Computed values

1. tetragonal Ta₅Nb₄Ru [P4/mmm]: PBEsol formation energy -0.1 eV/atom
2. Ta8Co [I4/mmm]: HSE06 (remark: doubtful: it includes the strain energy of another functional's geometry) formation energy 0.0 eV/atom
3. Zr6Zn5In [Immm]: SevenNet-l3i5 (machine-learned potential) formation energy -0.3 eV/atom
4. monoclinic PdAu₃Sn₆ [P2₁/c]: BEEF-vdW (remark: doubtful: it includes the strain energy of another functional's geometry) formation energy -0.1 eV/atom
5. hexagonal KHBr₂ [P6₃/mmc]: HSE06 formation energy -1.1 eV/atom
6. cubic SmH₂ [Fm3̄m]: MACE-MPA-0 (machine-learned potential) formation energy -0.7 eV/atom; vs expt.: formation enthalpy -223.8 kJ/mol, or -0.7733 eV/atom
7. monoclinic Ag₂In₂SO₃ [Pm]: SevenNet-l3i5 (machine-learned potential) (remark: doubtful: the cell's symmetry or starting geometry may have kept it from a lower structure) formation energy -0.8 eV/atom
8. tetragonal Ga₇N₂P₅ [I4̄m2]: HSE06 formation energy -0.3 eV/atom
9. Mo2WPt6Cu3 [Cmmm]: r²SCAN+rVV10 formation energy -0.3 eV/atom
10. orthorhombic Mg₅Rh₆Sn [Cmmm]: PBEsol formation energy -0.5 eV/atom
11. tetragonal Zr₈MoWGe₆ [I4̄2m]: PBEsol formation energy -0.8 eV/atom
12. CaY5Se6 [C2/m]: r2SCAN formation energy -2.1 eV/atom
13. tetragonal Ca₂AgGaSe₄ [I4̄2m]: MS2 (remark: doubtful: it includes the strain energy of another functional's geometry) formation energy -1.1 eV/atom
14. hR24-WB₃ [R3̄m]: PBEsol formation energy -0.3 eV/atom
15. cubic Mg₃CdTe₄ [Pm3̄m]: PET-OMat-S (machine-learned potential) formation energy -0.7 eV/atom
16. Fe13Ir3 [P4/mmm]: PET-OMat-S (machine-learned potential) formation energy 0.0 eV/atom
17. cubic Ti₂NbIn [Fm3̄m]: r2SCAN formation energy -0.2 eV/atom
18. orthorhombic MgZnHg₂STe₃ [Amm2]: PBEsol+D3 formation energy -0.3 eV/atom
19. monoclinic Ti₄Ta₄W₃ [C2/m]: HSE06 (remark: doubtful: it includes the strain energy of another functional's geometry) formation energy 0.0 eV/atom
20. Mg2Y3ScPd6 [I4mm]: r2SCAN formation energy -0.8 eV/atom
21. tetragonal Ta₃Ru₂Al [P4/mmm]: HSE06 (remark: doubtful: it includes the strain energy of another functional's geometry) formation energy -0.4 eV/atom
22. B2 BeCu: r2SCAN formation energy -0.1 eV/atom
23. Rh5Pt3 [P4/mmm]: vdW-DF3-opt1 (remark: doubtful: it includes the strain energy of another functional's geometry) formation energy 0.0 eV/atom
24. triclinic Mo₂O₂ICl₇ [P1]: vdW-DF-C09 formation energy -1.4 eV/atom